ordered Si<sub>3.5</sub>Ge<sub>1.5</sub>C<sub>2</sub> in R3m / rev-vdW-DF2 / V/N 14.4 Å3/atom
vanadium disilicide in I4/mmm / DFT (PBE) / V/N 12.9 Å3/atom; vs experiment: VSi2 (P6422): volume = 12.82 Å³/atom (diffraction)
Co2Ni3CuAl6 in Cm / DFT (PBE) / shortest Cu–neighbor distance in the first coordination shell 2.498 Å / longest Cu bond length in the first coordination shell 2.927 Å
In<sub>2</sub>ScYN<sub>4</sub> in I4/mmm / SevenNet-l3i5 (machine-learned potential) / lowest Γ-point phonon frequency excluding acoustic modes (imaginary reported as negative) 122.2 cm-1
Al<sub>2</sub>YLaO<sub>6</sub> in R32, +3.6% strain applied along the [11-20] axis / r2SCAN meta-GGA (remark: doubtful: two programs disagree under PBEsol) / electron band mass 1.12 m_e
In2Ga2N3As in P3m1 / PBE+D3(BJ) / V/N 16.2 Å3/atom
Ti<sub>2</sub>HfPb<sub>3</sub>O<sub>9</sub> in Cmmm, at 4 GPa / r2SCAN meta-GGA / V/N 12.6 Å3/atom
HgPb<sub>2</sub>Te<sub>3</sub> in Immm / PET-OMat-S (machine-learned potential) (remark: without LO-TO splitting) / highest Γ-point phonon frequency 100 cm-1